Calculated properties

DFT-PBEsol gives SmRhO3 (space group Pnma) a volume per atom of 11.6 A^3/atom. Experimentally, SmRhO3 (Pnma) has a volume of 11.81 Å³/atom (294 K, diffraction).
r2SCAN+rVV10 gives a neutral vacant cobalt site in orthorhombic CuCoCa₂N₂ (space group #47) (24-site supercell) a computed max. energy gap near EF of 0.279 eV and a computed highest occupied to lowest unoccupied eigenvalue gap of 0.099 eV.
hybrid DFT (HSE06) gives the (110) surface of Cs5HF4 (space group I4/m) (13.4 Å film) an E_surf of 0.18 J m-2.
DFT (LDA) predicts that a (110) film of Cu₄RuY₅ (≈7 Å thick, Cu → Au substitution at the outermost Cu sites) has a work function of 3.14 eV.
mBEEF gives a neutral Mg-on-Au antisite (next to 6 Au, 1 Ga and 7 Mg) in Mg5Au6Ga (space group C2/m) (24-atom cell) (remark: doubtful) a density of states within about 0.4 eV of the Fermi energy of 0.308 states/eV per atom.
r2SCAN+SOC gives a neutral vacant zirconium site (next to 5 Ge, 6 Pd and 4 Zr) in monoclinic PdZrGe (space group #11) (36-site supercell) (remark: doubtful: the average over energy may be far from the value at the Fermi level itself, and can even change the other way) a density of states within about 0.4 eV of the Fermi energy of 0.347 states/eV per atom.
DFT-PBEsol gives rhombohedral AlNiPtCo(112̄0) surface (space group #160) (4.0-Å-thick slab) a work function of 4.63 eV.
N12 predicts that orthorhombic Ir₂Si(0 0 1) surface (space group #62) (3.8-Å-thick slab) has an E_surf of 2.54 J m-2.
HSE03+SOC predicts that monoclinic Tl₅F₃Br₂(0 1 0) surface (space group #12) (4.3-Å-thick slab) has a computed electronic band gap of 3.78 eV.
SevenNet-0 (machine-learned potential) predicts that the neutral calcium self-interstitial in orthorhombic ZnCa (space group #63) (24-atom host supercell, Ca-rich regime) (remark: doubtful: it relaxed to a cell whose proportions differ from the given one's by over 8%) has an E_form of 1.69 eV.
DFT (r2SCAN) gives In substituting for Pb in PbTi3O7 (space group P21/m) (1 in 4) a computed max. energy gap near EF of 2.333 eV and a computed highest occupied to lowest unoccupied eigenvalue gap of 0.000 eV.
DFT (LDA) predicts that a neutral vacant antimony site (next to 10 Zr) in monoclinic MnZr₁₀Sb₅ (space group #5) (32-site supercell) has a density of states within about 0.4 eV of the Fermi energy of 0.985 states/eV per atom, a near-EF spin polarization of 1.82 %, a M_tot per cell of 4.779 μ_B and a maximum site-projected spin moment of 3.042 μ_B.
DFT-PBEsol gives CrAsSe (space group P213) an E_form of -0.26 eV/atom.
DFT (r2SCAN) predicts that MnFe5CoNi5 (space group P4mm) (remark: doubtful: it relaxed to a cell whose proportions differ from the given one's by over 8%) has a density of states within about 0.4 eV of the Fermi energy of 0.677 states/eV per atom, a near-EF spin polarization of -55.79 % and a maximum site-projected spin moment of 3.524 μ_B.
r2SCAN+SOC predicts that germanium substituting for gallium in GaV₂C MAX phase (1 out of 8) has a density of states within about 0.4 eV of the Fermi energy of 0.568 states/eV per atom.
PET-MAD-S 1.6 (machine-learned potential) gives monoclinic AlNaSe₂ (space group #12) (remark: without LO-TO splitting) a highest phonon wavenumber at q = 0 (without LO–TO splitting) of 443 1/cm.
hybrid DFT (HSE06) predicts that tetragonal GaLaSrO₄(1 0 0) surface (space group #107) (3.8-Å-thick slab) has a computed Eg (direct) of 4.212 eV.
r2SCAN+rVV10 predicts that a neutral gallium-on-cobalt antisite in tetragonal GaCo₄Fe₃ (space group #123) (32-site supercell) has a density of states within about 0.4 eV of the Fermi energy of 0.284 states/eV per atom, a near-EF spin polarization of 3.63 %, a M_tot per cell of 59.46 μ_B and a maximum site-projected spin moment of 3.099 μ_B.
DFT-PBEsol predicts that a neutral vacant tin site (next to 1 Se and 5 Te) in monoclinic Sn₃Pb₃SeTe₅ (space group #10) (24-atom cell, μi = μi(pure element)) has an E_form of 1.10 eV.
hybrid DFT (HSE06) predicts that tetragonal Mn₃N₂ (space group #139) has a maximum site-projected spin moment of 3.488 μ_B. Measurements on it find an ordered moment of 3.4 μB (for Mn, 11 K, neutron powder diffraction).
hybrid DFT (HSE06) gives tetragonal GaNa₃I₄(1 0 0) surface (space group #139) (12.8-Å-thick slab) a computed electronic band gap of 3.27 eV.
r2SCAN+D3(BJ) predicts that scandium substituting for gallium in rhombohedral GaS (space group #166) (1 out of 14) has a length of lattice vector a of 3.638 Å, a cell parameter along the c axis of 22.65 Å, a mean dopant–neighbour distance over the 4 closest atoms of 2.540 Å and a relative variation of the volume per atom of 0.242 %.
DFT (r2SCAN) predicts that Nb3Ru5B2 (space group P4/mbm) has a length of lattice vector a of 9.409 Å and a cell parameter along the c axis of 2.998 Å.
PET-OMat-S (machine-learned potential) predicts that a neutral S vacancy (site 3 of 5) in In2S5 (space group Cc) (28-atom cell, In-rich) (remark: doubtful: this method may have relaxed the cell to another structure than the given one) has an E_form of 0.13 eV.
hybrid DFT (HSE06) predicts that a neutral phosphorus-on-indium antisite (next to 4 As) in triclinic Al₃In₂PAs₄ (space group #1) (30-site supercell) has a computed max. energy gap near EF of 0.698 eV and a computed highest occupied to lowest unoccupied eigenvalue gap of 0.659 eV.
DFT-PBEsol predicts that trigonal K₂CsAt₃(101̄0) surface (space group #164) (9.0-Å-thick slab) has an EA of 2.17 eV.
vdW-DF3-opt1 predicts that a neutral vacant silver site in tetragonal In₈AgCa₂ (space group #123) (44-site supercell) has a density of states within about 0.4 eV of the Fermi energy of 0.470 states/eV per atom.
DFT-PBEsol gives tin substituting for iron in cubic AlFe (space group #221) (1 out of 16) a substitution energy E_sub of 2.13 eV.
DFT (LDA) predicts that a neutral hydrogen interstitial defect in monoclinic Nb₂PdS₆ (space group #12) (27-site supercell) has a density of states within about 0.4 eV of the Fermi energy of 0.193 states/eV per atom.
DFT-PBEsol predicts that triclinic Pt₃La₃Ge (space group #2) (remark: doubtful: it relaxed to a cell whose proportions differ from the given one's by over 8%) has a frequency of the lowest Γ-point optical mode (negative values denote imaginary frequencies) of 32.50 1/cm.
DFT (LDA) gives orthorhombic NaHF₂(0 0 1) surface (space group #58) (5.2-Å-thick slab) an E_vac − E_VBM of 7.89 eV.
DFT (LDA) predicts that monoclinic Sc₃GeTe₂ (space group #15) has a density of states within about 0.4 eV of the Fermi energy of 0.422 states/eV per atom.